Pd3Ni13 (space group P-6m2), external pressure of 5 GPa | MEAM (force field) | mean atomic volume 11.5 Å^3/atom
Nb2CoSi3 (space group Cmmm) | PBEsol | mean atomic volume 13.8 Å^3/atom
NaLi2AcP2 (space group P-3m1), uniaxial strain ∥ [0001]: +1.6% | PBEsol | mean atomic volume 20.0 Å^3/atom
wurtzite ZnSe | PBEsol | mean atomic volume 22.4 Å^3/atom; vs measured: volume = 22.39 Å³/atom (diffraction)